Computed values

Ba3SrO4 (Cmmm) was studied in DFT (PBEsol) (remark: without LO-TO splitting), where its highest optical phonon frequency at Γ equals 408 cm⁻¹.

SrAgSb (P6_3/mmc) was studied in r2SCAN meta-GGA, where its cell volume per atom equals 29 Å^3/atom. Measurements on it find a volume of 27.93 Å³/atom (diffraction).

Within DFT (PBEsol), YTl2InCl6 (R3) is found to have a formation energy from the elements of -1.5 eV atom⁻¹.

Within WC, Nb6Cr (C2/m) is found to have an electronic density of states near the Fermi level (within about 0.2 eV) of 1.272 states/eV per atom.

Within PET-OMat-S (machine-learned potential), NbW2MoSi8 (Cmmm) is found to have a cell volume per atom of 14 Å^3/atom.

Within r2SCAN meta-GGA, Co4CuAgAl2 (Cmmm) (biaxially strained by +4.5% in the (001) plane) (remark: without LO-TO splitting) is found to have a highest optical phonon frequency at Γ of 327 cm⁻¹.

Within DFT (PBEsol), Ti6Nb2VZn3 (Cmmm) (biaxially strained by +2.4% in the (001) plane) (remark: without LO-TO splitting) is found to have a highest optical phonon frequency at Γ of 252 cm⁻¹.

Within r2SCAN meta-GGA, wurtzite ZnS (-1.6% uniaxial strain parallel to [11-20]) is found to have a mean phonon thermal conductivity κph at a temperature of 300 K of 37.75 W m⁻¹ K⁻¹, a lattice thermal conductivity κ⊥ (normal to c) at 300 K of 37.33 W m⁻¹ K⁻¹, a κL,c(300 K) of 38.60 W m⁻¹ K⁻¹ and an orientation-averaged phonon thermal conductivity at 300 K for isotopically pure material of 42.15 W m⁻¹ K⁻¹. In experiments on unstrained ZnS (F-43m), the thermal conductivity is 27 W/(m K) (300 K). In experiments on unstrained ZnS (phase not stated), the thermal conductivity is 0.27 W/(cm K) (300 K, pulse method). In experiments on unstrained ZnS (wurtzite, P63mc), the thermal conductivity is 27 W/(m K) (in the basal plane).

Within r2SCAN meta-GGA, Cu3Al3Se4S2 (Cm) is found to have a Γ-point frequency of the computational cell's topmost phonon branch of 499.2 cm⁻¹ and a CuAlSe2–CuAlS2 mixing energy (P3m1 endmembers as reference) of 3.082 meV per atom.

W2Mo2GeSi7 (P4mm) was studied in PET-MAD-S 1.6 (machine-learned potential), where its formation energy from the elements equals -0.3 eV atom⁻¹.

c-BP was studied in HLE17, where its theoretical minimum direct energy gap equals 4.062 eV. Experiment gives BP (F-43m) a smallest direct gap of 4.25 eV (film, photo- and electroreflectance).

Sb2ZrO5 (Cmc2_1) was studied in SevenNet-0 (machine-learned potential), where its lowest zone-center optical phonon frequency (negative if imaginary) equals 44.32 cm⁻¹.